Computed values

r2SCAN meta-GGA predicts that CuCd2GaTe4 (space group I-42m) has an average volume per atom of 31.1 A^3/atom. HSE12s gives In4GaAs3Sb2 (space group R3m) (at a pressure of 6 GPa) an average volume per atom of 27.3 A^3/atom. HSE06 hybrid DFT gives MoCo (space group Pmma) an average volume per atom of 12.4 A^3/atom. MACE-MPA-0 (machine-learned potential) predicts that Sn3SSeTe (space group Cm) has an average volume per atom of 28.7 A^3/atom. HSEsol gives Ca2Sc6O (space group Fm-3m) an average volume per atom of 24.2 A^3/atom. GGA-PBEsol predicts that Al2Tl2SSe3 (space group P3m1) has an average volume per atom of 22.4 A^3/atom. optPBE-vdW gives HfNbSe4 (space group P2/m) an average volume per atom of 24.4 A^3/atom. SevenNet-0 (machine-learned potential) predicts that AgGaO2 (space group I-42d) (under uniaxial strain of +2.4% in the [110] direction) has an average volume per atom of 14.1 A^3/atom. Experimentally, unstrained AgGaO2 (Pna21) has a volume of 13.59 Å³/atom (293 K, diffraction). PET-MAD-S 1.6+D3(BJ) (machine-learned potential) predicts that KCaP (space group P-62m) has an average volume per atom of 27.2 A^3/atom. BEEF-vdW gives Mg3NbIr4 (space group P4/mmm) an average volume per atom of 15.5 A^3/atom. DFT-LDA predicts that IBr (space group P2_1/c) has an average volume per atom of 32.1 A^3/atom. r2SCAN+rVV10 predicts that La2Fe2AlSiC (space group Cm) has an average volume per atom of 18.1 A^3/atom. r2SCAN meta-GGA predicts that PdSn (space group P2_13) has an average volume per atom of 18.7 A^3/atom. In the lab, PdSn (Pnma) shows a volume of 18.74 Å³/atom (diffraction). r2SCAN-L predicts that D0c Pt3Al has an average volume per atom of 15.1 A^3/atom. rev-vdW-DF2 gives TlHSe (space group Pm) an average volume per atom of 23.7 A^3/atom. rigid-ion Morse (force field) gives Mg4SnGeO8 (space group F-43m) an average volume per atom of 11.0 A^3/atom. DFT-LDA predicts that Sc2TeS (space group R3m) has an average volume per atom of 19.6 A^3/atom. GGA-PBEsol gives NaCl-type SrO (under uniaxial strain of +2.25% in the [001] direction) an average volume per atom of 17.0 A^3/atom. Measurements on unstrained SrO (Fm-3m) find a volume of 14.99 Å³/atom (diffraction). r2SCAN meta-GGA gives Zn2Sn2As3Sb (space group C2) an average volume per atom of 26.8 A^3/atom. HSE06 hybrid DFT predicts that AgAlTe2 (space group I-42d) has an average volume per atom of 30.8 A^3/atom. Experimentally, it has a volume of 29.31 Å³/atom (diffraction). GGA-PBEsol gives ScAlN2 (space group R3m) (-2% isotropic strain within the (11-20) plane) an average volume per atom of 12.0 A^3/atom. PET-MAD-S 1.6 (machine-learned potential) gives MgHgZn3S5 (space group R3m) an average volume per atom of 21.4 A^3/atom. HISS gives Fe3PdB2 (space group Fmm2) an average volume per atom of 10.1 A^3/atom. r2SCAN meta-GGA predicts that LuRhPt (space group Imma) has an average volume per atom of 17.5 A^3/atom. r2SCAN meta-GGA predicts that LiAg2Sc3O6 (space group C2/m) has an average volume per atom of 13.5 A^3/atom. SCAN predicts that HfTaMo2 (space group Fm-3m) has an average volume per atom of 17.0 A^3/atom. revTPSS predicts that NaRhSe2 (space group R3m) has an average volume per atom of 20.7 A^3/atom. MACE-MPA-0 (machine-learned potential) predicts that MgNiPtZn (space group F-43m) has an average volume per atom of 14.2 A^3/atom. DFT-LDA gives cristobalite-type AlPO4 (space group I-4) (under uniaxial strain of +2.25% in the [100] direction) an average volume per atom of 13.9 A^3/atom. Measurements on unstrained AlPO4 (P3221) find a volume of 12.88 Å³/atom (298 K, diffraction). GGA-PBEsol predicts that Sr2Ru2NiIrAs4 (space group C222) (-1.2% isotropic strain within the (010) plane) has an average volume per atom of 18.9 A^3/atom. r2SCAN meta-GGA gives YAlO3 (space group Pnma) an average volume per atom of 10.2 A^3/atom. As measured, YAlO3 (P63/mmc) has a volume of 12.34 Å³/atom (diffraction). GGA-PBEsol gives ZnAs (space group Pbca) an average volume per atom of 19.0 A^3/atom. As measured, it has a volume of 19.49 Å³/atom (300 K, diffraction).